DFT results

Q: What does r²SCAN give for Ta$_5$Pt (space group C2/m) (+1.5% biaxial strain in the (100) plane)?
A: The length of lattice vector a is 10.12 Å, the length of lattice vector b is 3.423 Å, the unit-cell parameter c is 6.497 Å, the theoretical density is 17.21 g/cm3, the mean nearest-neighbour (NN) spacing is 2.831 Å and the d$_{min}$(Ta–first shell) is 2.824 Å.

Task: estimate the HSE result for Ag$_2$HgSiSe$_2$Te$_2$ (space group Fmm2) (remark: doubtful: it includes the strain energy of another functional's geometry).
Answer: formation energy from the elements -0.3 eV/atom

Task: estimate the HSE result for Be2Cd3Se2Te3 (space group Imm2) (at 2 GPa).
Answer: computed electronic band gap 1.8 eV

Task: estimate the DFT-LDA result for InCl (space group P63/mmc) (remark: without LO-TO splitting).
Answer: highest phonon wavenumber at q = 0 (without LO–TO splitting) 106 cm⁻¹

Q: What does GGA-PBEsol give for K$_2$LiGaF$_6$ (space group Fm$\bar{3}$m) (remark: without LO-TO splitting)?
A: The highest phonon wavenumber at q = 0 (without LO–TO splitting) is 525 cm⁻¹.

Q: What does TPSS give for Y2Pt3PdAl2 (space group P3m1) (remark: doubtful: it includes the strain energy of another functional's geometry)?
A: The formation energy from the elements is -1.1 eV/atom.

Task: estimate the rSCAN result for molybdenum monoarsenide (MoAs) (space group P$\bar{6}$m2) (-1% uniaxial strain along [0001]).
Answer: DOS within ~0.2 eV of E$_F$ 0.447 states/eV per atom, Fermi velocity averaged over the Fermi surface 5.464 10⁵ m/s, strain energy per atom 1.636 meV/atom and stress along the uniaxial loading direction (positive for tension) -3.317 GPa

Q: What does r²SCAN give for Pt5SiAs (space group P4/mmm) (on the lattice of Ni5SiAs)?
A: The lowest Γ-point phonon frequency excluding acoustic modes (imaginary reported as negative) is 107.2 cm⁻¹.

Q: What does HSE give for VFeF6 (space group R-3) (-1% biaxial strain in the (0001) plane)?
A: The highest spin magnetic moment among all atomic sites is 4.277 μ_B, the strain energy per atom is 0.271 meV/atom and the mean in-plane stress σ$_∥$ (positive = tensile) is -0.316 GPa.

Task: estimate the r2SCAN-L result for Sn$_2$HfSiO$_8$ (space group Cmm2).
Answer: electron band mass 0.34 m₀

Task: estimate the r²SCAN result for ZrReSi (space group P$\bar{6}$2m).
Answer: resistivity ρ at 300 K 47 uOhm cm

Task: estimate the DFT-LDA result for ZrNbMoPd (space group F$\bar{4}$3m).
Answer: average volume per atom 17 Å³/atom

Task: estimate the SCAN+rVV10 result for Pb2CdI6 (space group P-31m).
Answer: computed smallest direct gap 2.825 eV

Q: What does r²SCAN give for Zn$_2$PbSnS$_4$ (space group P2/m)?
A: The theoretical density is 5.889 g/cm3, the mean nearest-neighbour (NN) spacing is 2.663 Å, the length of lattice vector a is 6.653 Å, the length of lattice vector b is 3.850 Å, the unit-cell parameter c is 6.810 Å and the conventional unit-cell parameter β is 109.0 degrees.

Q: What does GGA-PBEsol give for CsCuSe (space group Cmcm) (-1.2% uniaxial strain along [100])?
A: The strain energy per atom is 0.282 meV/atom and the stress along the uniaxial loading direction (positive for tension) is -0.211 GPa.

Q: What does rVV10 give for HfH2S2 (space group C2/m) (remark: doubtful: the cell may not be fully relaxed)?
A: The frequency of the highest optical mode at Γ in the computed cell is 4280 cm⁻¹.

Q: What does GGA-PBEsol give for Na$_2$LaBiTe$_2$S$_2$ (space group P2/m)?
A: The formation energy from the elements is -1.1 eV/atom.

Task: estimate the PET-MAD-S 1.6 (machine-learned potential) result for chalcopyrite cadmium silicon diarsenide.
Answer: lowest Γ-point phonon frequency excluding acoustic modes (imaginary reported as negative) 55.27 cm⁻¹

Q: What does GGA-PBEsol give for YAlSbAsO$_8$ (space group I$\bar{4}$m2) (remark: without LO-TO splitting)?
A: The highest phonon wavenumber at q = 0 (without LO–TO splitting) is 944 cm⁻¹.

Q: What does GGA-PBEsol give for MgGeAs2 (space group I-42d) (at 1.5 GPa) (remark: without LO-TO splitting)?
A: The highest phonon wavenumber at q = 0 (without LO–TO splitting) is 299 cm⁻¹.

Task: estimate the HSE result for La$_3$YLu$_2$Se$_3$S$_3$ (space group Cm).
Answer: computed electronic band gap 0.0 eV

Q: What does TASK give for ZnPb$_4$SSe$_4$ (space group Imm2) (remark: doubtful)?
A: The hole conductivity effective mass (directional harmonic mean) is 0.224 m₀.

Task: estimate the r²SCAN result for Zn4SeTe3 (space group R3m) (remark: without LO-TO splitting).
Answer: highest phonon wavenumber at q = 0 (without LO–TO splitting) 219 cm⁻¹

Q: What does PBEsol+SOC give for MnTe$_5$ (space group P2/m)?
A: The net magnetic moment μ is 0.0 Bohr magnetons per atom.

Q: What does optB88-vdW give for SrMgZnGa$_2$ (space group I$\bar{4}$m2) (at 3 GPa)?
A: The average volume per atom is 21 Å³/atom.

Task: estimate the PET-OMat-S (machine-learned potential) result for Co$_2$TaSi$_3$ (space group P$\bar{4}$m2).
Answer: lowest Γ-point phonon frequency excluding acoustic modes (imaginary reported as negative) 150.4 cm⁻¹

Task: estimate the TM result for RhPt$_3$ (space group Pm$\bar{3}$m) (remark: doubtful).
Answer: Fermi velocity averaged over the Fermi surface 3.120 10⁵ m/s

Task: estimate the rVV10 result for Hf$_2$TaS$_3$Te$_3$ (space group P3m1).
Answer: DOS within ~0.2 eV of E$_F$ 0.507 states/eV per atom, G$_{VRH}$ 21.15 GPa, Hill Young's modulus E$_H$ 52.71 GPa, stiffness matrix element C11 93.57 GPa, stiffness matrix element C12 21.26 GPa and stiffness matrix element C13 13.80 GPa

Task: estimate the r²SCAN result for MoHgInF$_6$ (space group P312) (remark: without LO-TO splitting).
Answer: highest phonon wavenumber at q = 0 (without LO–TO splitting) 629 cm⁻¹

Task: estimate the r²SCAN result for Ta$_4$ON (space group I$\bar{4}$m2) (on the lattice of Ta4CN).
Answer: mean nearest-neighbour (NN) spacing 2.207 Å and average O-site bond length (6 nearest neighbors) 2.232 Å

Q: What does SCAN+rVV10 give for BaPt$_4$In (space group F$\bar{4}$3m)?
A: The DOS within ~0.2 eV of E$_F$ is 0.271 states/eV per atom.

Q: What does r²SCAN give for rhombohedral lanthanum aluminium oxide (space group R$\bar{3}$c) (+1.6% biaxial strain in the (10-10) plane)?
A: The average volume per atom is 11 Å³/atom.
In experiments on unstrained LaAlO3 (R-3c), the volume is 10.85 Å³/atom (diffraction).